At the MACE-MPA-0+D3(BJ) (machine-learned potential) level, Al4CO4 (space group Cmc21, #36) shows a volume of 12 Å³ per atom. As measured, it has a volume of 12.46 Å³/atom (diffraction).
At the r2SCAN+SOC level, zirconium-site tantalum (site 1 of 2) in Ti2WZr2C5 (space group R3m, #160) (site fraction 1/8) (remark: doubtful: it includes the strain energy of another functional's geometry) shows an energy of substitution of 0.0 eV.
At the DFT (LDA) level, the (010) surface of Li2PbO3 (space group C2/c) (9.3 Å film) (remark: doubtful: it includes the strain energy of another functional's geometry) shows a surface energy σ of 1.9 J/m^2.
According to DFT-HSE06, rhodium-site ruthenium (site 1 of 2) in CoRh5La8 (space group I-4, #82) (site fraction 1/10) has a N(E) within ~0.4 eV of EF of 0.460 states/eV per atom.
At the rVV10 level, Sn substituting for Bi (site 4 of 4) in Bi4STe5 (space group P1) (1 in 12) shows a calculated HOMO-LUMO gap of 0.000 eV.
According to DFT-PBEsol, neutral indium on the aluminum site (next to 3 As and 1 P) in AlIn3P3As (space group Cm, #8) (32-atom supercell, elemental reference states) (remark: doubtful: it relaxed to a cell whose proportions differ from the given one's by over 8%) has a defect formation enthalpy ΔHf of 0.7 eV.
According to DFT-r2SCAN, vanadium-site lead in A15 CoV3 (site fraction 1/24) has an energy of substitution of 2.3 eV.
According to DFT-PBEsol, GaZnPdRu (space group F-43m, #216) has a lowest optical phonon frequency at Γ (imaginary shown as negative) of 180.1 cm-1.
At the DFT-PBEsol level, WTiGe4 (space group F222, #22) shows a N(E) within ~0.2 eV of EF of 0.459 states/eV per atom.
At the DFT-r2SCAN level, the ZrHfCSi (110) surface (space group P4/mmm, #123) (film 7.5 angstroms in thickness) shows a surface energy σ of 1.0 J/m^2.
At the r2SCAN+rVV10 level, a neutral missing selenium atom in a sheet of BiSeBr (36-atom supercell, elemental reference states) (remark: doubtful: it includes the strain energy of another functional's geometry) shows a defect formation enthalpy ΔHf of 2.1 eV.
At the DFT-PBEsol level, a (110)-cut slab of IrYCa (thickness of about 7 Å, with substitution of the outermost Ca by Sr) shows an E_vac − EF of 2.8 eV.
At the DFT-r2SCAN level, niobium-site ruthenium (6-fold site) in Nb4Ba5O15 (space group P-3m1, #164) (site fraction 1/4) shows an energy of substitution of 6.9 eV.
According to DFT-HSE06, strontium-site lanthanum in Sr4LiB3N6 (space group Im-3m, #229) (site fraction 1/16) has a calculated maximum gap around the Fermi energy of 3.136 eV and a calculated HOMO-LUMO gap of 0.000 eV.
At the TM level, AlB2-type Ga2Ba shows a N(E) within ~0.2 eV of EF of 0.645 states/eV per atom and an average Fermi velocity of 3.185 10⁵ m/s.
At the HSE12 level, In substituting for Pd in Zr3PtPd2Zn3 (space group P31m) (1 in 6) shows a N(E) within ~0.4 eV of EF of 0.443 states/eV per atom.